Simulation summary

NbNi31 (I4/mmm) by r2SCAN => B_0 217 GPa
Sn4FeLa2 (Amm2, no. 38) by r2SCAN => B_0 59 GPa
Zr2Zn3Ga (R-3m) by r2SCAN => B_0 117 GPa
BeCa2AsP (C2/m, no. 12) by r²SCAN+rVV10 => B_0 63 GPa
ZrGa3 (I4/mmm) by r2SCAN => B_0 109 GPa
GaNaGeS4 (I-4, no. 82) by r²SCAN+rVV10 => B_0 29 GPa
Cs2UO4 (I4/mmm) by r²SCAN+rVV10 => B_0 56 GPa
Ni2Ge (P6_3/mmc, no. 194) by r2SCAN => B_0 198 GPa
Pd8MnTe2 (C2/m, no. 12) by r2SCAN => B_0 110 GPa
In9Rh4La11 (Cmmm, no. 65) by r²SCAN+rVV10 => B_0 57 GPa
α-Mg3Sb2 by r²SCAN+rVV10 => B_0 47 GPa [measured: bulk modulus 38 GPa (trigonal CaAl2Si2-type, 300 K, equation of state fit to powder XRD)]
NiGeSb (P2_1/c, no. 14) by r2SCAN => B_0 107 GPa